| Crystal | Symmetry | Case | Theory | Result | observed |
|---|---|---|---|---|---|
| InSbSe | P2_1/m | - | r²SCAN+rVV10 | shear modulus 19 GPa; Young modulus 46 GPa | - |
| Y2Si | Pnma | - | r2SCAN | shear modulus 41 GPa; Young modulus 103 GPa | - |
| Mn3Co2(0001) surface | R-3m | - | r2SCAN | E_vac − EF 3.85 eV | - |
| Pb15Zr16ReO48 | Cm | - | r2SCAN | mean atomic volume 14.5 Å3/atom | - |
| PbTe5O11 | C2/c | - | HSE06 | mean atomic volume 16.8 Å3/atom | - |
| TbOBr | R-3m | - | r2SCAN | average electron effective mass 0.89 m_e | - |
| NaBa4Ga2B8O18Br3 | P4_2nm | - | an estimate of Ce³⁺'s light (r²SCAN+U ΔSCF and a learned potential's force constants) | Ce(III) luminescence Stokes shift (est.) 0.18 eV; predicted full width at half maximum of each of the two Ce³⁺ emission sub-bands at 300 K 172 meV | - |
| LaPd2Ge2 | I4/mmm | - | r2SCAN | heat of formation -0.89 eV/atom | - |
| Ca4NF5 | Immm | - | HSE06 | total magnetic moment per atom 0.00 μB/atom | - |
| Pd4Si | Cmmm | - | r2SCAN | density 9.95 g cm⁻³; E_hull (compound itself excluded from the hull) 20 meV atom⁻¹; cohesive energy (E_coh) 4.69 eV/atom; density of states at the Fermi energy 0.37 per eV per atom | Pd4Si (amorphous): density 10.25 g/cm³ |
| Ga2Se5 | Cc | - | the study of doping limits (r²SCAN+rVV10, against HSE06's band edges) | p-type doping limit above the VBM 0.00 eV | - |
| Sc16Zr48C | I4/mmm | ISPIN = 1 | r2SCAN | mean atomic volume 23.2 Å3/atom | - |
| DyPd4Si3 | P4/mmm | - | r2SCAN | heat of formation -0.84 eV/atom | - |
| Ag2ZnGeSe4 | I-4 | - | r²SCAN+rVV10 | density 5.70 g cm⁻³; E_hull (compound itself excluded from the hull) 6 meV atom⁻¹; cohesive energy (E_coh) 3.24 eV/atom | - |
| Sr2CuO2Br | R-3m | - | r2SCAN | self-trapped hole (STH) level above Ev 1.10 eV; self-trapping energy EST of a hole 0.50 eV | - |
| Cu2HgSnTeSe3 | Cm | - | HSE06 | calculated band-gap energy 0.29 eV | - |
| alpha-Na2UO4 | - | - | HSE06 | calculated band-gap energy 3.90 eV | - |
| Mg3Rh2Hg | P4/mmm | - | r2SCAN | density 8.14 g cm⁻³; E_hull (compound itself excluded from the hull) 12 meV atom⁻¹; cohesive energy (E_coh) 3.17 eV/atom; density of states at the Fermi energy 0.30 per eV per atom | - |
| Ti4NiAg | P4/mmm | - | PBEsol | K0 138 GPa | - |
| C49 HfSi2 | - | - | r2SCAN | mean atomic volume 16.2 Å3/atom | volume 16.23 Å³/atom (diffraction) |
| AuBe8Ge7As16(101) surface | I-4 | - | r2SCAN | surface energy 0.90 J m-2 | - |
| W16N | P4/mmm | ISPIN = 1 | r2SCAN | mean atomic volume 15.4 Å3/atom | - |
| Au31InS16 | R-3m | - | B3LYP | calculated band-gap energy 2.44 eV | - |
| ZnO2 | Pa-3 | - | r2SCAN | shear modulus 72 GPa; Young modulus 188 GPa | - |
| Zr5Pb2C3 | R-3m | - | r2SCAN | mean atomic volume 17.5 Å3/atom | - |
| Zr2AsTe2 | R-3m | - | LDA | shear modulus 34 GPa; Young modulus 84 GPa | - |
| Sc12Co6Al | Im-3 | - | r2SCAN | largest site-resolved magnetic moment 0.83 μB; magnetisation μ0M 0.03 T; magnitude of the spin polarization at the Fermi level 32 %; min(E_non-FM) − EFM 14 meV per magnetic atom | - |
| TlSbTe2 | R-3m | - | r²SCAN+rVV10 | total magnetic moment per atom 0.00 μB/atom | - |
| c-Zr3N4 | I-43d | S_{i} defect | the study of a defect (r²SCAN, against HSE06's band edges) | defect formation energy at mid-gap under the most favorable growth conditions 7.60 eV; midgap interstitial formation energy E_form relative to the elemental phase 5.98 eV | - |
| Sc3MgAg4(11-23) surface | R-3m | - | r2SCAN | E_vac − EF 3.50 eV | - |
| ThSiS | I4/mmm | - | r²SCAN+rVV10 | K0 111 GPa | - |
| SrSnS3 | Pnma | - | an optimally tuned hybrid (PBE-based, with a spin-orbit correction) | calculated difference between the minimum direct gap and the fundamental gap with the optimally tuned hybrid functional 0.30 eV | - |